Computed values

revTPSS gives monoclinic gold(III) chloride [P2_1/c, No. 14] (remark: it relaxed far from the starting structure) a mean atomic volume of 39.3 Å3/atom. As measured, it has a volume of 26.81 Å³/atom (diffraction).
HSE06 predicts that monoclinic B3 Cd4 Gd1 O10 [Cm, No. 8] has a mean atomic volume of 12.1 Å3/atom. In experiments on it, the volume is 12.04 Å³/atom (293 K, diffraction).
r2SCAN+D3 predicts that HoFeO3 [Pnma] has an enthalpy of formation of -2.88 eV atom⁻¹. Measurements on it find a formation enthalpy of -1389 kJ/mol (compiled experimental thermochemistry).
PBE+D3 predicts that berthierite (FeSb2S4) has a mean atomic volume of 19.0 Å3/atom. Experiment gives it a volume of 21.77 Å³/atom (diffraction).
PBEsol with ACBN0's U's predicts that vacancy-ordered double perovskite cesium tellurium bromide [Fm-3m, No. 225] (on the r2SCAN+rVV10 structure) has a computed VBM–CBM gap of 2.41 eV. Measurements on it find an optical gap of 2.68 eV (powder, UV-visible absorption).
PBE0 predicts that rhombohedral antimony(III) telluride [R-3m, No. 166] (on the r2SCAN+rVV10 structure) has a computed min. direct gap of 0.91 eV.
PBE0 predicts that Pb3O4 [P42/mbc] has an enthalpy of formation of -0.99 eV atom⁻¹. Experiment gives it a formation enthalpy of -171.7 kcal/mol (red lead, 298 K).
HSE06+D3 gives L12 Mn3Ir a Mn spin moment of 4.19 Bohr magnetons. In the lab, it shows an ordered moment of 2.6 μB (L12 (AuCu3 type), for Mn).